DFT results

We ran PET-OMat-S (machine-learned potential) on Hf3WO8 [Amm2] and found that its bulk modulus B_0 is 180 GPa. We ran MACE-MPA-0 (machine-learned potential) on intermetallic NbRh [P4/mmm] and found that its bulk modulus B_0 is 213 GPa. Experimentally, TaN (P-6m2) has a bulk modulus of 351 GPa (powder, in situ high-pressure X-ray diffraction). When θ-TaN is calculated with DFT-PBE, the bulk modulus B_0 is 338 GPa. In experiments on Se (P3221), the bulk modulus is 14.9 GPa (single crystal, high-pressure single-crystal X-ray diffraction). When gray selenium (Se) is calculated with r2SCAN+rVV10, the bulk modulus B_0 is 21 GPa. We ran MACE-MPA-0 (machine-learned potential) on the zinc indium aluminum oxide Zn2InAl3O8 [Cm] and found that its bulk modulus B_0 is 177 GPa. Experimentally, GaSb (F-43m) has a bulk modulus of 57 GPa. When cubic GaSb is calculated with DFT-PBEsol, the bulk modulus B_0 is 51 GPa. In experiments on Y2O3 (Ia-3), the bulk modulus is 146 GPa (powder, equation of state). When A-type Y2O3 [P-3m1] is calculated with PET-OMat-S+D3(BJ) (machine-learned potential), the bulk modulus B_0 is 146 GPa. When InS [Fm-3m] is calculated with SCAN, the bulk modulus B_0 is 67 GPa. Measurements on Si3N4 (Fd-3m) find a bulk modulus of 317 GPa (room-temperature compression curve). When γ-Si3N4 [Fd-3m] is calculated with PET-OMat-S (machine-learned potential), the bulk modulus B_0 is 302 GPa. In the lab, CrN (Fm-3m) shows a bulk modulus of 257 GPa (powder, 300 K, synchrotron X-ray diffraction in a large-volume press). We ran PET-OMat-S (machine-learned potential) on cubic CrN (remark: not the ground state) and found that its bulk modulus B_0 is 200 GPa. We ran rigid-ion Morse (force field) on the barium strontium zirconium oxide BaSrZr2O6 [I-42m] and found that its bulk modulus B_0 is 158 GPa. We ran DFT-PBE on HfWSiGe [Pmmm] and found that its bulk modulus B_0 is 159 GPa. We ran PET-OMat-S (machine-learned potential) on MAB phase Mo2AlB2 and found that its bulk modulus B_0 is 249 GPa. Experiment gives Ir (Fm-3m) a bulk modulus of 370 GPa (fcc). We ran DFT-r2SCAN on fcc Ir and found that its bulk modulus B_0 is 365 GPa. When the copper zinc oxide CuZn5O6 [P3m1] is calculated with MACE-MPA-0 (machine-learned potential), the bulk modulus B_0 is 129 GPa. As measured, InN (P63mc) has a bulk modulus of 140 GPa (wurtzite, X-ray). We ran rev-vdW-DF2 on wurtzite InN and found that its bulk modulus B_0 is 124 GPa.